Computed values

compound & symmetry & system & method & result & experimental value \\
\hline
BaZnGe & P63/mmc & - & DFT (r2SCAN) & volume 27.8 Å³/atom & volume = 27.68 Å³/atom (diffraction) \\
SrB$_2$O$_3$F$_2$ & P31m & - & evGW0 from r2SCAN & least direct gap by evGW0 11.31 eV & - \\
Y$_2$SrTe$_4$ & P2/m & - & DD-r2SCANH with spin-orbit coupling & excess of the least direct gap over the band gap by DD-r2SCANH 0.00 eV & - \\
ThPd2Sn & Fm-3m & no spin & DFT (r2SCAN) & volume 21.1 Å³/atom & - \\
Be$_2$B$_3$ & I$\bar{4}$ & - & DFT (PBE) & bulk modulus 203 GPa & - \\
IrOsRu$_2$ & Pmm2 & - & DFT (r2SCAN) & volume 13.8 Å³/atom & - \\
Ca3EuO4 & P4/mmm & - & DFT (r2SCAN) & density 4.83 g/cm³; energy above competing phases 31 meV/atom; cohesive energy 5.61 eV/atom; states at Fermi level 0.10 per eV per atom & - \\
CuFeS4 & P21/c & - & DFT (r2SCAN) & formation energy -0.32 eV/atom & - \\
Zn$_7$Nd$_2$Ca$_3$ & Pbcm & - & DFT (r2SCAN) & volume 23.4 Å³/atom & - \\
HBO$_2$ & Pna2$_1$ & - & DFT (r2SCAN) & density 2.64 g/cm³; energy above competing phases 38 meV/atom; cohesive energy 5.52 eV/atom & HBO2 (cubic, P-43n): density = 2.487 g/cm³ (single crystal) \\
SnS & Immm & - & DFT (PBE) & density 4.94 g/cm³; energy above competing phases 200 meV/atom; cohesive energy 3.37 eV/atom; states at Fermi level 0.35 per eV per atom & SnS (Pnma): cohesive energy = 682 kJ/mol (heats of formation); SnS (orthorhombic, Pnma): density = 5.08 g/cm³ \\
Ir$_5$Ho$_2$B$_2$ & R$\bar{3}$m & - & DFT (PBE) & shear modulus 97 GPa; Young's modulus 254 GPa & - \\